Computed values

Calculations on β-BiI (+1% uniaxial strain along [100]) with HSE06@PBE yield a calculated band gap of 1.0 eV. In experiments on unstrained BiI (C2/m), the band gap is 0.09 eV (ARPES).
With DFT (PBEsol), we obtain for MnS (manganese sulfide) in P63/mmc (at 2.5 GPa) a largest local magnetic moment (spin contribution) of 2.679 μ_B. As measured, MnS (α, Fm-3m) at ambient pressure has an ordered moment of 5 μB (for Mn, 4.2 K).